We ran PBE+D3 on InGa3Se3S (P3m1, trigonal) (at 4 GPa) and found that its calculated E_g^dir is 0.784 eV.
When TlBi2 (P6/mmm, hexagonal) is calculated with DFT (r2SCAN), the mean atomic volume is 32.2 A^3/atom.
We ran PET-OMAD-S (machine-learned potential) on NaSn2As2 (R-3m, rhombohedral) (+1.2% uniaxial strain along [1-100]) and found that its mean atomic volume is 25.6 A^3/atom. When unstrained NaSn2As2 (R-3m) is measured, the volume is 25.55 Å³/atom (diffraction).
When BaSr2P2O8 (R-3m, rhombohedral) (+1.5% biaxial strain in the (0001) plane) is calculated with SevenNet-l3i5+D3(BJ) (machine-learned potential), the mean atomic volume is 13.7 A^3/atom.
We ran PET-OMat-S+D3(BJ) (machine-learned potential) on Sc2In2AlN5 (R3m, rhombohedral) (+0.8% biaxial strain in the (0001) plane) and found that its mean atomic volume is 11.4 A^3/atom.
When SiGe (Pmc21) is calculated with MACE-MPA-0 (machine-learned potential), the bulk modulus is 78 GPa.
When hexagonal InGaO3 (P63/mmc, hexagonal) (+1% uniaxial strain along [0001]) is calculated with HSE06@PBE, the calculated E_g^dir is 3.332 eV. Measurements on unstrained InGaO3 (β-Ga2O3 type, C2/m) find a band gap of 3.3 eV (approximate).
When ScAl3O6 (R32, rhombohedral) (R32 order with 38% unlike pairs) is calculated with DFT (PBEsol), the E_f is -3.22 eV per atom.
We ran DFT (PBE) on CuPt-ordered GaAlAs2 (at 1.5 GPa) and found that its lowest optical-branch frequency at the BZ center (negative for an imaginary mode) is 64.09 cm^-1.
When AlBN2 (Pmm2, orthorhombic) (at 1.5 GPa) is calculated with DFT-LDA (remark: doubtful), the direction-averaged hole mass m_h (harmonic mean) is 1.082 mₑ.
When LaLuAl2O6 (I-42m, tetragonal) (+1% biaxial strain in the (001) plane) is calculated with SevenNet-l3i5 (machine-learned potential), the E(ε) − E(0) is 1.820 meV/atom and the average in-plane stress (tensile positive) is 2.717 GPa.
When Bi2GaInS6 (P-6m2, hexagonal) is calculated with MACE-MPA-0 (machine-learned potential), the bulk modulus is 59 GPa.
We ran optB88-vdW on K2TaNbO6 (P4mm) (+1.5% uniaxial strain along [100], other dimensions held) and found that its electron effective mass m* is 0.41 mₑ.
When an ultrathin sheet of lead(II) sulfide (on the lattice of SnS) is calculated with HSE06@PBE, the calculated E_g^dir is 2.010 eV.
We ran rev-vdW-DF2 on Ge5SeTe4 (I4/mmm) and found that its E_f is -0.17 eV per atom.
We ran DFT (PBEsol) on GaAl6P7 (R3m, rhombohedral) and found that its direction-averaged hole mass m_h (harmonic mean) is 0.347 mₑ.